LaCoGe$_{3}$ (space group #107) by BEEF-vdW → unit-cell edge length a 4.386 Å, c-axis lattice parameter 9.958 Å [observed: a = 4.35, c = 9.868 Å (diffraction)]
ScAg$_{2}$ (space group #139) by revPBE → mean atomic volume 20 Å^3/atom
beta-magnesium molybdate by r2SCANh → calculated minimum direct band gap 5.08 eV [observed: optical gap = 4.97 eV (the energy at which the edge's Urbach tails converge, from 100 to 500 K, by optical absorption, on a single crystal)]
CaFe4Sb12 (space group Im-3) by B3LYP (remark: in its own antiferromagnetic order) → magnetization M 0.0 Bohr magnetons per atom
Sc$_{5}$Ga$_{3}$ (space group #193) by PBE0 → unit-cell edge length a 8.084 Å, c-axis lattice parameter 5.973 Å [observed: a = 8.067, c = 6.036 Å (Si3Mn5 type)]
periclase (magnesium oxide) by HSEsol → single-crystal elastic constant C33 326 GPa, single-crystal elastic constant C44 158 GPa, single-crystal elastic constant C66 158 GPa [observed: C44 = 156.1 GPa]
ilmenite NiTiO3 (space group R-3) by vdW-DF3-opt2 → unit-cell edge length a 5.032 Å, c-axis lattice parameter 13.647 Å [observed: a = 5.039, c = 13.811 Å (ilmenite type)]
H-phase Ti$_{2}$CS by MS2 → shear modulus of a randomly oriented polycrystal 144 GPa, E (polycrystalline average) 346 GPa, isotropic Poisson's ratio 0.200, single-crystal elastic constant C11 356 GPa, single-crystal elastic constant C12 102 GPa, single-crystal elastic constant C13 109 GPa [observed: shear modulus = 128 GPa (hexagonal MAX phase, polycrystal, 298 K, sound velocities), Young's modulus = 290 GPa (hexagonal 211 MAX phase, ceramic, 300 K, ultrasonic echo-pulse), Poisson's ratio = 0.16 (211 MAX phase)]